DFT results

1. Al3NPAs (P3m1): PET-MAD-S 1.6 (machine-learned potential) enthalpy of formation -0.62 eV atom⁻¹
2. hafnium oxide (Pca2_1, no. 29): r²SCAN volume per atom 11.1 Å^3/atom; vs expt.: HfO2 (P21/c): volume = 11.53 Å³/atom (diffraction)
3. OsAl2 (I4/mmm), -0.8% biaxial strain in the (001) plane: r²SCAN (remark: without LO-TO splitting) highest Γ-point phonon frequency 474 cm⁻¹
4. PtZrSi (Pnma, no. 62), shear strain of +1.8% between the [001] and [010] directions: PBE lowest optical-branch frequency at the BZ center (negative for an imaginary mode) 73.28 cm⁻¹
5. wurtzite gallium nitride (P6_3mc, no. 186), ε_biax = +1.6% in the (10-10) plane: GFN1-xTB (tight binding) lowest optical-branch frequency at the BZ center (negative for an imaginary mode) 98.09 cm⁻¹
6. VTaNb2N4 (P-6m2), P-6m2 order with 18% unlike pairs: r²SCAN density of states N(E) averaged over approximately EF ± 0.4 eV 0.147 states/eV per atom, E − E(P3m1 order, 9% unlike pairs) 0.750 meV/atom
7. Re2AuAgO8 (I-4, no. 82): MACE-MPA-0+D3(BJ) (machine-learned potential) (remark: doubtful: it relaxed to a cell whose proportions differ from the given one's by over 8%; without LO-TO splitting) highest Γ-point phonon frequency 921 cm⁻¹
8. alpha-GeTe (R3m): PBEsol volume per atom 26.0 Å^3/atom; vs expt.: GeTe (Fm-3m): volume = 27.27 Å³/atom (diffraction)
9. Pb5SSe4 (Immm, no. 71), +3.6% strain applied along the [001] axis: r²SCAN CBM effective mass 0.16 mₑ
10. Ti3CN2 (Immm, no. 71), -2.4% equibiaxial strain in (001), other strain components zero: PBE density of states N(E) averaged over approximately EF ± 0.2 eV 0.344 states/eV per atom, E_strained − E_unstrained 25.21 meV/atom, average in-plane stress (tensile positive) -18.01 GPa
11. NbHfSe2Te2, two-dimensional (2D) nanosheet: PBEsol density of states N(E) averaged over approximately EF ± 0.2 eV 0.511 states/eV per atom
12. CuPb2TeO6 (I4/m, no. 87): r2SCAN+rVV10 (remark: doubtful: the cell is unstable against strain in DFT) elastic stiffness c11 260.3 GPa, elastic stiffness c12 104.2 GPa, elastic stiffness c13 105.2 GPa, elastic stiffness c33 143.3 GPa, elastic stiffness c44 -13.27 GPa
13. CuPt-ordered Ga2PAs (R3m, no. 160): mBJ calculated lowest direct band-gap energy E_dir 1.742 eV; vs expt.: GaP0.5As0.5 (alloy, F-43m): smallest direct gap = 2.04 eV (polycrystal, 1e+17 carriers per cm³, 300 K, electroreflectance)
14. CsCl-type RuAl, -3% strain applied along the [111] axis: LDA density of states N(E) averaged over approximately EF ± 0.2 eV 0.734 states/eV per atom, mean magnitude of the group velocity on the Fermi surface 5.890 10⁵ m/s, E_strained − E_unstrained 13.80 meV/atom, applied uniaxial stress (σ > 0 for tension) -12.08 GPa
15. TiZrS6, two-dimensional (2D) nanosheet, both in-plane lattice constants changed by +4.5%: HSE06 (remark: doubtful) IP 6.52 eV
16. lithium (Fm-3m, no. 225): LDA incompressibility 15 GPa; vs expt.: Li (Im-3m): bulk modulus = 11.6 GPa (300 K)
17. Ca3NCl3 (Pm-3m), at 1 GPa: PBEsol volume per atom 21.2 Å^3/atom
18. magnesium titanate (P4mm, no. 99): r²SCAN (remark: doubtful) CBM effective mass 1.05 mₑ
19. NiFeMn (I4mm, no. 107), ε_biax = +1.5% in the (001) plane: PBEsol (remark: doubtful: the cells may be in different spin or electronic states, so their differences needn't come from the stated change) magnetization M 0.21 μB per atom
20. Nb4TaN5 (Amm2, no. 38), ε_biax = -0.8% in the (001) plane: r²SCAN maximum distance from N to its first-shell neighbors 2.247 Å, strain perpendicular to the (001) plane 0.487 %
21. Y2Sc5N7 (R-3m, no. 166): PET-MAD-S 1.6 (machine-learned potential) (remark: without LO-TO splitting) highest Γ-point phonon frequency 637 cm⁻¹
22. FeCo3 (P-3m1, no. 164): EAM (force field) (remark: without LO-TO splitting) highest Γ-point phonon frequency 308 cm⁻¹
23. SnCe2O6 (P-3m1, no. 164): r2SCAN0 calculated lowest direct band-gap energy E_dir 4.146 eV
24. HfTaNbC3 (P-3m1), P-3m1 order with 33% unlike pairs: PBE enthalpy of formation -0.78 eV atom⁻¹
25. CrPdSr3O6 (C2/c, no. 15): r²SCAN maximum site-projected spin moment 3.600 Bohr magnetons
26. ZnCd2CaO4 (Pm, no. 6): PBEsol+D3(BJ) calculated lowest direct band-gap energy E_dir 0.618 eV
27. GaScN2 (C2/m, no. 12): PBE density ρ 5.505 g cm⁻³, average nearest-neighbor distance 2.103 Å, lattice constant a 5.299 Å, b lattice parameter 9.549 Å, cell parameter along the c axis 5.332 Å, conventional unit cell angle β 106.8 deg
28. TiZrGe4O12 (C2, no. 5), shear strain of +3.6% between the [001] and [010] directions: PBE (remark: doubtful) CBM effective mass 1.72 mₑ
29. V3HfC4 (C2/m, no. 12): LDA calculated energy gap 0.00 eV
30. Ba2TaZrO6 (P4/mmm), at 5 GPa: r²SCAN volume per atom 13.9 Å^3/atom
31. MnBi2Te4 (R-3m), +1.5% biaxial strain in the (0001) plane: rev-vdW-DF2 strain perpendicular to the (0001) plane -1.658 %
32. EuBaSi4 (P-3m1, no. 164): PET-OMat-S (machine-learned potential) volume per atom 23.1 Å^3/atom